Within DFT-LDA, a Bi-for-Ge substitution in rutile germanium(IV) oxide (1 in 8) (remark: doubtful: it includes the strain energy of another functional's geometry) is found to have a ΔE_sub of 4.37 eV.
Rb₂Pt₃S₄ in Fmmm was studied in DFT (PBEsol), where its hole effective mass mh* harmonically averaged over directions equals 0.997 m0 and its maximum phonon frequency at Γ (simulation cell) equals 390.9 cm-1.
Within r2SCAN meta-GGA, a neutral vacant As site (site 2 of 2) in ordered AlP₀.₅As₀.₅ in P3m1 (32-atom cell) (remark: doubtful: the moment doesn't fit the electron count, so bands are partly filled on this k-mesh) is found to have a net spin magnetic moment per cell of 0.888 μB and a largest local spin magnetic moment μ_spin of 0.061 μB.
Within DFT (PBE), a neutral In vacancy (next to 4 P) in In3Ga2P3As2 in Cm (30-atom cell, from the pure elements) is found to have an E_f of 3.78 eV.
Within DFT (PBE), a Cd-for-Tl substitution in L12 LaTl₃ (1 in 24) is found to have a ΔE_sub of 0.13 eV.
The (100) surface of FeBiI in Pmn2₁ (7.5 Å film) was studied in DFT (PBEsol), where its average DOS within approximately ±0.2 eV of the Fermi level equals 0.722 states/eV per atom, its spin polarization P close to the Fermi level equals -37.22 % and its largest local spin magnetic moment μ_spin equals 2.190 μB.
Within DFT (PBE), a two-dimensional crystal of ordered Hf₀.₅Ti₀.₅S₂ in P2/m (1 layer) is found to have an E_vac − E_CBM of 5.63 eV.
MgTiNi₂Bi₂ in R3m was studied in DFT (PBEsol), where its atomic volume equals 18.7 A^3/atom.
Measurements on NbS2 (R3m) find a = 3.33, c = 17.81 Å (rhombohedral) and a density of 4.4 g/cm³ (rhombohedral, 298 K). 3R-niobium(IV) sulfide was studied in PBE+D3(BJ), where its a-axis length equals 3.300 Å, its unit-cell edge length c equals 17.65 Å, its ρ_calc equals 4.699 g/cm3, its mean nearest-neighbour (NN) spacing equals 2.464 Å and its average layer spacing d_avg equals 5.885 Å.
Within DFT-LDA, the (100) surface of Si₃CGe₂ in I4̄m2 (7.2 Å film) is found to have an average DOS within approximately ±0.2 eV of the Fermi level of 0.242 states/eV per atom.
Within DFT (PBE), a Br-for-Te substitution in Mg₃Cu₂As₂Te in P4/mmm (1 in 4) is found to have an average DOS within approximately ±0.4 eV of the Fermi level of 0.281 states/eV per atom.
A Co-for-Ni substitution (site 2 of 3) in Mn₃PtNi₈ in P4/mmm (12.5% Co) was studied in DFT (PBEsol), where its average DOS within approximately ±0.4 eV of the Fermi level equals 1.101 states/eV per atom, its spin polarization P close to the Fermi level equals -7.77 %, its net spin magnetic moment per cell equals 15.64 μB and its largest local spin magnetic moment μ_spin equals 3.295 μB.
Within r2SCAN meta-GGA, CoCu2Al in R-3m is found to have an average DOS within approximately ±0.4 eV of the Fermi level of 0.468 states/eV per atom, a spin polarization P close to the Fermi level of -35.44 % and a largest local spin magnetic moment μ_spin of 1.973 μB.
Within RPBE+D3, the (111) surface of lanthanum hexaboride in Pm3̄m (7.2 Å film) (remark: doubtful) is found to have an average DOS within approximately ±0.2 eV of the Fermi level of 0.103 states/eV per atom.
Within DFT (PBE), a Ge-for-N substitution (next to 2 Sc and 4 Y) in YSc₃InN₅ in I4mm (1 in 25) (remark: doubtful: it includes the strain energy of another functional's geometry) is found to have a ΔE_sub of 6.85 eV.
Within DFT (PBEsol), the (101̄0) surface of Cu₂InGaO₄ in P3̄m1 (5.4 Å film) is found to have an E_vac − E_CBM of 4.61 eV.
B2NP in R3m was studied in DFT (PBE) (remark: without LO-TO splitting), where its highest Γ-point phonon frequency equals 971 cm-1.
Within HSE06@PBE, a neutral vacant O site (site 2 of 2) in ordered Sn₀.₅Si₀.₅O₂ in C222₁ (24-atom cell) is found to have a theoretical maximum gap around the Fermi energy of 4.572 eV and a theoretical energy gap between occupied and unoccupied states of 4.572 eV.
The (001) surface of NaLuO₂ in I4₁/amd (5.0 Å film) was studied in DFT (PBE), where its mean nearest-neighbour (NN) spacing equals 2.171 Å, its height difference between the highest and lowest nuclei in the film equals 3.049 Å and its shortest nearest-neighbor distance equals 2.080 Å.
In experiments on WS2 (R3m), the optical gap is 2.02 eV (film, 1 layer, photoluminescence band centre). Within PBE+D3(BJ), a sheet of 3R-WS2 in R3m (1 layer) is found to have a theoretical band gap Eg of 1.93 eV.
Within DFT-LDA, the (112̄0) surface of MgAg in R3̄m (4.5 Å film) is found to have a surface energy per unit area of 1.05 J/m2.
Experiment gives GeSe (Pnma) an electron affinity of 4.27 eV (ionisation energy less the band gap). A sheet of α-GeSe in Pnma (2 layers) was studied in DFT-LDA, where its E_vac − E_CBM equals 3.71 eV.
The (010) surface of MoGeSi in Cmmm (8.1 Å film) was studied in DFT (PBE), where its mean nearest-neighbour (NN) spacing equals 2.562 Å, its height difference between the highest and lowest nuclei in the film equals 7.169 Å and its shortest nearest-neighbor distance equals 2.423 Å.
Within r2SCAN meta-GGA, the (10-10) surface of Mg2Pb in P-3m1 (11.7 Å film) is found to have a theoretical band gap Eg of 0.00 eV.
A sheet of beta-GaSe in P63/mmc (2 layers) was studied in PBE+D3(BJ), where its me* equals 0.14 m0.
A neutral S vacancy (site 2 of 2) in NaS in P31m (36-atom cell) was studied in HSE06@PBE, where its theoretical maximum gap around the Fermi energy equals 2.234 eV and its theoretical energy gap between occupied and unoccupied states equals 2.234 eV.
Within PBE+D3(BJ), a sheet of InGaSe2 in Cm (2 layers) is found to have a cleaving energy of 0.31 J/m2.
Within r2SCAN meta-GGA, an As-for-S substitution in Li₃NbS₄ in P4̄3m (12.5% As) is found to have a net spin magnetic moment per cell of 1 μB and a largest local spin magnetic moment μ_spin of 0.330 μB.
TaWMo₂Si₈ in Pmmm was studied in MACE-MPA-0 (machine-learned potential), where its modulus of rigidity (Hill average) equals 174.9 GPa, its E_VRH equals 425.1 GPa and its νH equals 0.215.
Neutral Cu at an interstitial site in Ge₂Si₅ in Imm2 (28-atom cell) was studied in DFT (PBEsol), where its largest displacement magnitude among host-lattice atoms equals 0.097 Å.
TiVO₄ in Pmc2₁ was studied in PW91, where its net magnetization equals 0.16 μB/atom.
Within r2SCAN meta-GGA, Mg5Ge in R32 (remark: doubtful) is found to have an average DOS within approximately ±0.4 eV of the Fermi level of 0.438 states/eV per atom.